CuAu-I-type GaAs0.5Sb0.5 | r²SCAN | volume 25.7 Å³/atom
zinc-blende BeSe (space group F-43m), +1% uniaxial strain along [110] | GGA-PBEsol | calculated band gap 2.40 eV [experimental value: unstrained BeSe (F-43m): band gap 4.0 eV]
Sn2W2S4Te3Se, two-dimensional (2D) nanosheet | r²SCAN | calculated band gap 0.00 eV
wurtzite-derived zinc silicon nitride | GGA-PBE | calculated band gap 3.23 eV
cobalt chromium oxide CoCrO3 (space group R32, No. 155) | GGA-PBE | largest spin moment on one atom 2.543 μB
ordered ZnS0.875Se0.125 (space group P3m1, No. 156), +3% [0001] uniaxial strain | PET-OMAD-S (machine-learned potential) | energy relative to the unstrained cell 6.307 meV/atom | uniaxial stress, positive in tension 3.473 GPa
ordered GaP0.5As0.5 (space group F-43m, No. 216) | r2SCAN+D3(BJ) (remark: doubtful: it includes the strain energy of another functional's geometry) | energy relative to the P-4m2 order 1.502 meV/atom
indium gallium aluminum phosphide InGa2Al2P5 (space group Imm2, No. 44), -2.4% biaxial strain parallel to (010) | LDA | longest distance from Al to its first shell of neighbours 2.348 Å | strain normal to the (010) plane 1.694 %
low quartz (silicon(IV) oxide), +3% [1-100] uniaxial strain | non-SCC DFTB (tight binding) (remark: without LO-TO splitting) | highest zone-center phonon 1191 cm-1 [experimental value: unstrained SiO2 (P3221): highest zone-centre phonon 1157 cm⁻¹ (1.5 K, infrared reflectivity fit)]
tin platinum sulfide SnPtS4 (space group P-3m1, No. 164), +2% biaxial strain parallel to (0001) | PBE+D3(BJ) | volume 20.3 Å³/atom
lanthanum scandium aluminum oxide La2ScAlO6 (space group R-3, No. 148) | LDA | mean electronic relative permittivity 4.983 | long-wavelength refractive index (mean over directions) 2.232 | birefringence (extraordinary less ordinary index) -0.069
Pb8S2Se3Te3 (space group Pmm2, No. 25), +2% [001] uniaxial strain | HSE06@PBE | calculated smallest direct gap 1.017 eV
TaW3Si3Ge (space group Pmm2, No. 25) | LDA | density of states within about 0.2 eV of the Fermi level 0.520 states/eV per atom
Ga (elemental gallium) (space group Cmce, No. 64), +3.6% biaxial strain parallel to (100) | GGA-PBE | lowest optical phonon at the zone centre (negative if imaginary) 73.26 cm⁻¹
ordered Sc0.5In0.5N (space group P3m1, No. 156) | GGA-PBEsol | static dielectric constant 13.0
pyrochlore bismuth tin oxide (space group Fd-3m, No. 227) | WC | hole mass (harmonic mean over directions) 3.085 m_e
Au-Ag-Ga compound Au3Ag3Ga2 (space group P-6m2, No. 187) | LDA (remark: doubtful: it includes the strain energy of another functional's geometry) | formation energy -0.06 eV/atom
Co-Au-Ag-Sn compound CoAu2AgSn4 (space group P2/m, No. 10), +1% [010] uniaxial strain | MACE-MPA-0 (machine-learned potential) | volume 22.0 Å³/atom
Sn4CGe3 (space group Amm2) | GGA-PBEsol | formation energy 0.37 eV/atom
ordered Ge0.5Si0.5O2 (space group Cmmm, No. 65), at a pressure of 1.5 GPa | GGA-PBEsol | static dielectric constant 12.0
strontium ruthenium tin oxide Sr2RuSnO6 (space group P4/mcc, No. 124) | GGA-PBEsol | volume 12.6 Å³/atom
Sc2Ge2Te5 (space group P-3m1, No. 164) | rev-vdW-DF2 | lattice constant a 4.169 Å | lattice constant c 17.06 Å | density 5.645 g/cm³ | mean distance to the nearest neighbour 2.916 Å | shortest distance from Ge to its first shell of neighbours 2.964 Å | longest distance from Ge to its first shell of neighbours 2.992 Å
calcium vanadium oxide Ca4VO6 (space group R-3c, No. 167) | PBE+U | volume 12.8 Å³/atom
lead zinc hydride Pb2ZnH6 (space group I4/mmm, No. 139) | rev-vdW-DF2 | calculated band gap 0.00 eV
vanadium rhenium sulfide VReS4, two-dimensional (2D) nanosheet, in-plane strain: -2%, biaxial | GGA-PBEsol | electron affinity 4.32 eV
Li-Cu-In compound LiCu3In2 (space group P-6m2, No. 187) | MACE-MPA-0 (machine-learned potential) | shear modulus (Hill average) 8.11 GPa | Young's modulus (Hill average) 23.16 GPa | energy relative to the P-3m1 order -7.119 meV/atom
cesium scandium hafnium oxide CsScHf2O6 (space group P4/mmm, No. 123) | MACE-MPA-0 (machine-learned potential) (remark: without LO-TO splitting) | highest zone-center phonon 841 cm-1
scandium gallium aluminum oxide ScGa2AlO6 (space group R3, No. 146), -3% biaxial strain parallel to (0001) | GGA-PBE (remark: doubtful) | energy relative to the unstrained cell 26.48 meV/atom
half-Heusler ZrCoBi, -0.75% [110] uniaxial strain | r²SCAN | energy relative to the unstrained cell 0.582 meV/atom | uniaxial stress, positive in tension -1.213 GPa
Rh-Cu compound RhCu3 (space group Cmmm, No. 65), -0.75% biaxial strain parallel to (001) | PET-OMAD-S (machine-learned potential) | energy relative to the unstrained cell 1.160 meV/atom | mean in-plane stress, positive in tension -2.074 GPa
Mg3ZnO4 (space group P3m1) | MACE-MPA-0 (machine-learned potential) | elastic constant C44 42.00 GPa | Poisson's ratio (Hill average) 0.327 | longitudinal speed of sound in a polycrystal 7.353 km/s | transverse speed of sound in a polycrystal 3.728 km/s | elastic Debye temperature 540.0 K
BaV2O6 (barium metavanadate) (space group C222, No. 21) | PBE+U | largest spin moment on one atom 0.000 μB